DFT results

GGA-PBEsol gives ordered Si0.25Ge0.75 [P-4m2] ((001) in-plane biaxial strain of +2.4%) a lattice parameter a of 4.073 Å, a unit-cell edge length c of 5.500 Å, a crystal density of 4.476 g/cc, a mean distance to the closest neighbouring atom of 2.448 Å, a minimum first-shell distance around Ge of 2.439 Å and a largest Ge–ligand distance in the first coordination shell of 2.476 Å. GGA-PBEsol gives perovskite europium(II) titanate [Pm-3m] (at p = 12 GPa) a lattice parameter a of 3.808 Å, a crystal density of 7.451 g/cc, a mean distance to the closest neighbouring atom of 2.062 Å, a minimum first-shell distance around Eu of 2.693 Å, a largest Eu–ligand distance in the first coordination shell of 2.693 Å and a volumetric change of -5.351 %. In the lab, EuTiO3 (cubic perovskite, Pm-3m) at ambient pressure shows a = 3.905 Å (300 K, synchrotron powder x-ray diffraction). In the lab, EuTiO3 (perovskite type, Pm-3m) at ambient pressure shows a density of 6.952 g/cm³ (X-ray cell volume).